Simulation summary

PBE run on face-centered cubic aluminium, (001)-plane biaxial strain: -0.75% finished: electronic density of states near the Fermi level (within about 0.2 eV) = 0.381 states/eV per atom, average electron speed at the Fermi level = 14.88 10⁵ m/s, orientationally averaged unscreened plasma frequency = 12.44 eV, Drude ħω_p (ab-plane component) = 12.41 eV, Drude plasma energy ħω_p along the c axis = 12.50 eV, direction-averaged ρλ = 5.020 10⁻¹⁶ Ω m² [lab value: unstrained Al (Fm-3m): plasma energy = 12.3 eV (Drude fit to optical data), plasma energy = 14.76 eV (Drude parameter), plasma energy = 12.5 eV (298 K, intraband Drude strength, optical), product of resistivity and mean free path = 7.6 10⁻¹⁶ Ω m² (single crystal, by Fuchs' model, residual resistivity against thickness)]
PBE0 run on GaAl₂N₃ (P3m1) finished: calculated band gap Eg = 5.00 eV [lab value: GaAl2N3 (alloy, P63mc): band gap = 4.87 eV (film, optical transmittance and reflectance)]
LDA run on B1 indium mononitride finished: formation energy = -0.01 eV per atom [lab value: InN (P63mc): formation enthalpy = -4.8 kcal/mol (298 K)]
Vashishta (force field) run on zinc blende indium monophosphide (F4̄3m), uniaxial strain ∥ [111]: +2% finished: lowest optical phonon frequency at Γ (imaginary shown as negative) = 308.8 cm⁻¹
PET-OMat-S (machine-learned potential) run on TaTiC (R3m) finished: formation energy = -0.61 eV per atom
MACE-MPA-0 (machine-learned potential) run on HfTiN₂ (P4/nmm), superlattice period 2 + 2 finished: Hill shear modulus = 137.2 GPa, aggregate Young's modulus Y (VRH) = 350.5 GPa, Poisson's ratio (Voigt–Reuss–Hill average) = 0.278, polycrystalline longitudinal elastic wave velocity vl = 6.747 km/s, polycrystalline transverse sound velocity = 3.743 km/s, Debye temperature from elastic constants = 561.8 K
PBE run on Au₂SnIn (P3m1) finished: average electron speed at the Fermi level = 10.08 10⁵ m/s
PBEsol run on TiTaGe₂ (P4/mmm) finished: lowest optical phonon frequency at Γ (imaginary shown as negative) = 49.15 cm⁻¹, basal-plane resistivity due to electron-phonon scattering at 300 K = 47.22 μΩ cm, 300 K lattice-scattering resistivity along c = 41.01 μΩ cm, electron-phonon coupling constant λ = 0.691, mean free path of electrons at 300 K = 2.865 nm
PBEsol run on B₂PSb (R3m), (0001)-plane biaxial strain: +3% finished: elastic stiffness c33 = 290.4 GPa, elastic stiffness c44 = 96.37 GPa, strain energy per atom = 24.66 meV atom⁻¹, average of the two in-plane principal stresses (tension taken as positive) = 8.508 GPa, Poisson's ratio (Voigt–Reuss–Hill average) = 0.135, polycrystalline longitudinal elastic wave velocity vl = 7.097 km/s
PBEsol run on stishovite (silicon(IV) oxide), under 8 GPa finished: calculated minimum direct band gap = 5.781 eV [lab value: SiO2 (P42/mnm) at ambient pressure: optical gap = 8.75 eV (single crystal, 290 K, optical absorption threshold)]
rev-vdW-DF2 run on BN (boron nitride) (P6̄m2), (0001)-plane biaxial strain: -1.5% finished: (0001) out-of-plane strain = -0.084 %
optB86b-vdW run on NaCl-type scandium monosulphide, uniaxial ε_[001] = +2.4%, ε⊥ = 0 finished: electronic density of states near the Fermi level (within about 0.2 eV) = 0.531 states/eV per atom, average electron speed at the Fermi level = 7.119 10⁵ m/s, orientationally averaged unscreened plasma frequency = 6.628 eV, Drude ħω_p (ab-plane component) = 6.704 eV, Drude plasma energy ħω_p along the c axis = 6.472 eV, direction-averaged ρλ = 8.553 10⁻¹⁶ Ω m²
PET-OMAD-S (machine-learned potential) run on HfZr₂C₂N (P3m1) finished: Hill shear modulus = 158.7 GPa, aggregate Young's modulus Y (VRH) = 386.9 GPa, elastic stiffness c11 = 433.5 GPa, elastic stiffness c12 = 120.2 GPa, elastic stiffness c13 = 138.4 GPa, elastic stiffness c33 = 406.8 GPa
PET-OMat-S (machine-learned potential) run on cubic titanium(IV) carbide, (001)-plane biaxial strain: +0.8% finished: strain energy per atom = 2.069 meV atom⁻¹, average of the two in-plane principal stresses (tension taken as positive) = 4.025 GPa
PBEsol run on AlB₂P₃ (I4̄m2) finished: compression modulus = 132 GPa
rSCAN run on wurtzite BP (P63mc) finished: volume per atom = 11.6 A^3/atom [lab value: BP (F-43m): volume = 11.77 Å³/atom (diffraction)]
Stillinger-Weber (force field) run on zinc blende cadmium(II) telluride (F4̄3m), (110)-plane biaxial strain: -1.5% finished: volume per atom = 33.8 A^3/atom [lab value: unstrained CdTe (F-43m): volume = 34.01 Å³/atom (diffraction)]
PBE run on hcp lutecium, (0001)-plane biaxial strain: +1% (remark: without LO-TO splitting) finished: top zone-centre optical mode = 126 cm⁻¹
PBEsol run on BAl₂As₃ (P3m1) finished: theoretical density = 4.042 g cm⁻³, average distance from each atom to its closest neighbor = 2.267 Å, lattice parameter a = 3.801 Å, c = 9.507 Å, mean bond length between the B site and its 4 nearest neighbours = 2.233 Å
LDA run on Zr₂N₂S (P3̄m1), (0001)-plane biaxial strain: +2% finished: electron effective mass = 0.45 m_0
PBEsol run on B2 YZn (Pm-3m), +3% uniaxial strain along [001] finished: electronic density of states near the Fermi level (within about 0.2 eV) = 1.141 states/eV per atom, average electron speed at the Fermi level = 2.857 10⁵ m/s, orientationally averaged unscreened plasma frequency = 4.067 eV, Drude ħω_p (ab-plane component) = 3.811 eV, Drude plasma energy ħω_p along the c axis = 4.536 eV, direction-averaged ρλ = 11.18 10⁻¹⁶ Ω m²
r²SCAN run on Hf2TiSi3 (P-3m1) (remark: without LO-TO splitting) finished: top zone-centre optical mode = 377 cm⁻¹
PBEsol run on rhombohedral lanthanum aluminum oxide finished: lattice parameter a = 5.359 Å, c = 13.06 Å, theoretical density = 6.559 g cm⁻³, average distance from each atom to its closest neighbor = 2.018 Å, shortest Al nearest-neighbour distance = 1.902 Å, maximum first-shell Al–neighbour separation r_max = 1.902 Å [lab value: a = 3.78 Å (perovskite), density = 6.532 g/cm³ (perovskite, from unit-cell volume)]
PBEsol run on galena (PbS) (Fm-3m) finished: Poisson's ratio (Voigt–Reuss–Hill average) = 0.268, polycrystalline longitudinal elastic wave velocity vl = 3.678 km/s, polycrystalline transverse sound velocity = 2.071 km/s, Debye temperature from elastic constants = 232.5 K [lab value: Poisson's ratio = 0.27 (295 K, Voigt-Reuss-Hill average of measured elastic constants), longitudinal speed of sound = 3.65 km/s (from the elastic moduli and density), transverse speed of sound = 1910 m/s (NaCl type), Debye temperature = 229 K (from elastic constants)]
PET-OMat-S (machine-learned potential) run on half-Heusler TiNiSi, uniaxial strain ∥ [001]: -1.2% finished: average κL at 300 K = 31.16 W/m·K, basal-plane (⊥ c) lattice thermal conductivity at T = 300 K = 30.64 W/m·K, lattice contribution to the c-axis thermal conductivity at 300 K = 32.21 W/m·K, κl,avg (300 K, no isotope scattering) = 35.35 W/m·K
PBEsol run on L21 ScAu₂Al finished: volume per atom = 17.2 A^3/atom
GW (G₀W₀@PBE) run on rock salt magnesium monoxide, under 3 GPa finished: calculated band gap Eg = 7.38 eV [lab value: MgO (rock-salt, Fm-3m) at ambient pressure: band gap = 8.0 eV (approximate value)]
PBEsol run on Ta₂VMoC₂ (P3m1) finished: electrical resistivity at 300 K = 20.6 μΩ cm
PBEsol run on IrO2 (P42/mnm), +0.8% biaxial strain in the (001) plane finished: lattice parameter a = 4.507 Å, c = 3.137 Å, theoretical density = 11.68 g cm⁻³, average distance from each atom to its closest neighbor = 1.962 Å, shortest O nearest-neighbour distance = 1.962 Å, maximum first-shell O–neighbour separation r_max = 1.990 Å [lab value: unstrained IrO2 (tetragonal, P42/mnm): a = 4.48, c = 3.14 Å, density = 11.7 g/cm³ (298 K)]
PET-OMAD-S (machine-learned potential) run on hcp osmium finished: elastic stiffness c44 = 212.4 GPa, Poisson's ratio (Voigt–Reuss–Hill average) = 0.243, polycrystalline longitudinal elastic wave velocity vl = 5.552 km/s, polycrystalline transverse sound velocity = 3.235 km/s, Debye temperature from elastic constants = 444.6 K [lab value: C44 = 259.2 GPa (single crystal, 300 K), Poisson's ratio = 0.25 (hexagonal, 293 K), longitudinal speed of sound = 5750 m/s (polycrystal, 293 K), transverse speed of sound = 3340 m/s (hcp), Debye temperature = 500 K (compiled low-temperature limit)]
PBEsol run on cubic perovskite potassium trifluoromagnesate, in the unit cell of RbMgF₃ finished: average distance from each atom to its closest neighbor = 2.200 Å, mean bond length between the K site and its 12 nearest neighbours = 2.873 Å
MACE-MPA-0 (machine-learned potential) run on TiTa₂Ru₃ (P4/mmm) finished: Hill shear modulus = 65.74 GPa, aggregate Young's modulus Y (VRH) = 179.4 GPa, elastic stiffness c11 = 362.6 GPa, elastic stiffness c12 = 162.4 GPa, elastic stiffness c13 = 172.7 GPa, elastic stiffness c33 = 265.6 GPa